DFT results

Within LDA, Hf2Se8SnZr (P3m1) is found to have a calculated widest gap in the density of states around E_F of 0.244 eV and a calculated highest occupied to lowest unoccupied eigenvalue gap of 0.244 eV. Within r2SCAN, Ca substituting for Y in Y2ScIn3Se6 (C2/m) (1 in 6) is found to have a calculated widest gap in the density of states around E_F of 0.679 eV and a calculated highest occupied to lowest unoccupied eigenvalue gap of 0.000 eV. Within HSE06, Ga3In4N7 (I-4m2) is found to have a calculated widest gap in the density of states around E_F of 1.231 eV and a calculated highest occupied to lowest unoccupied eigenvalue gap of 1.231 eV. Se substituting for As in K2SiAs2 (Ibam) (1 in 12) was studied in evGW0@r2SCAN (remark: doubtful), where its calculated widest gap in the density of states around E_F equals 1.052 eV. Fr2AgInCl6 (Fm-3m) was studied in HSE06, where its calculated widest gap in the density of states around E_F equals 2.454 eV and its calculated highest occupied to lowest unoccupied eigenvalue gap equals 2.454 eV. Pt incorporated on the Rh sublattice in BiRhSe (P2_13) (1 in every 8 substituted) was studied in HSE06, where its calculated widest gap in the density of states around E_F equals 0.514 eV and its calculated highest occupied to lowest unoccupied eigenvalue gap equals 0.000 eV. Within sX-LDA, Be2La2O5 (C2/c) is found to have a calculated widest gap in the density of states around E_F of 5.565 eV and a calculated highest occupied to lowest unoccupied eigenvalue gap of 5.565 eV. Vanadium incorporated on the Ca sublattice in powellite (CaMoO4) (1 in every 8 substituted) was studied in PBEsol, where its calculated widest gap in the density of states around E_F equals 2.423 eV and its calculated highest occupied to lowest unoccupied eigenvalue gap equals 0.385 eV. Experimentally, undoped CaMoO4 (I41/a) has a band gap of 3.87 eV (powder, optical band gap).